{"compound": "amorphous Al0.8Lu0.2O1.5 on 4H-SiC", "method": "DFT-r2SCAN", "remark": "a learned potential made the glass", "insulator density [g/cm³]": 4.456, "ε∞ of the gate dielectric": 2.887}
{"compound": "GeS2", "space_group": "No. 122", "system": "Ho-on-Ge substitution", "method": "r2SCAN with HSE06 band edges", "zero-phonon transition energy for electron capture by the q = 0 defect [eV]": 2.82, "reorganisation energy λ for electron capture by a centre of charge 0 [eV]": 1.15, "mean phonon energy ħω for electron capture at q = 0 [meV]": 21, "classical electron capture barrier for charge state 0 [eV]": 0.61, "free-to-bound emission peak (radiative electron capture, initial q = 0) [eV]": 1.67, "emission bandwidth at room temperature for electron capture by a center of charge 0 [eV]": 0.59}
{"compound": "Cu₂EuSiS₄", "space_group": "I4̄2m, no. 121", "method": "r2SCAN+U", "Curie–Weiss θ [K]": -4.1}
{"compound": "ordered Sn₀.₁₂₅Ge₀.₈₇₅Te", "space_group": "R3m, no. 160", "system": "As_Ge defect, 9b site (0.17, 0.83, 0.33), under growth conditions most favorable to the defect", "method": "r2SCAN+rVV10 with HSE06 band edges", "defect formation energy ΔHD,q (q = +1, EF = EV) [eV]": 0.50, "defect formation energy ΔHD,q (q = 0, EF = EV) [eV]": 0.90}
{"compound": "Pt(100) (Fm3̄m)/PtGe₂(101) (Pnnm)", "method": "r2SCAN+rVV10", "remark": "the work of separation and contact potential missed their lab checks", "contact potential difference (CPD) [eV]": 1.25}
{"compound": "Be₂TlF₅", "space_group": "C2/c, no. 15", "system": "electrons in the conduction band", "method": "HSE06 with spin–orbit coupling", "thermoelectric power at 900 K and a carrier density of 1e+21 cm⁻³ [uV/K]": -72}
{"compound": "In₃Cu₂IrMg₃", "space_group": "P6̄2m, no. 189", "system": "recoil-free γ-ray resonance absorption by iridium-193", "method": "DFT-r2SCAN", "QS(Ir) [mm/s]": 0.05}
{"compound": "monoclinic SrC₂", "system": "valence-band holes", "method": "HSE06 with spin–orbit coupling", "thermoelectric power at 900 K and a carrier density of 1e+18 cm⁻³ [uV/K]": 874, "thermoelectric power at 900 K and a carrier density of 1e+19 cm⁻³ [uV/K]": 675, "thermoelectric power at 900 K and a carrier density of 1e+20 cm⁻³ [uV/K]": 477, "thermoelectric power at 900 K and a carrier density of 1e+21 cm⁻³ [uV/K]": 279}
{"compound": "MgAu2Zn", "space_group": "P4/mmm", "system": "197Au Mössbauer spectrum", "method": "DFT-r2SCAN", "QS(Au) [mm/s]": -0.33, "principal EFG component Vzz at the Au site [×10²¹ V/m²]": -3.08, "(Vxx − Vyy)/Vzz at the Au site": 0.00}
{"compound": "Co₆Nb₃Ta₄", "space_group": "R3̄m, no. 166", "method": "DFT-r2SCAN", "normalized volume derivative of the magnetic moment, (V/M)(dM/dV)": 9.59, "bulk modulus (K) [GPa]": 188}
{"compound": "chalcostibite CuSbS2", "space_group": "Pnma", "system": "on the r2SCAN+rVV10 structure", "method": "G0W0 from r2SCAN, plus r2SCAN's shift by spin-orbit coupling", "theoretical min. direct gap [eV]": 1.59, "expt.": "smallest direct gap 1.45 eV (powder, diffuse reflectance)"}
{"compound": "Ag3InAl2Se6", "space_group": "I-4", "method": "r2SCAN+rVV10 and r2SCAN", "polaron effective mass mp* (holes) [m0]": 0.81}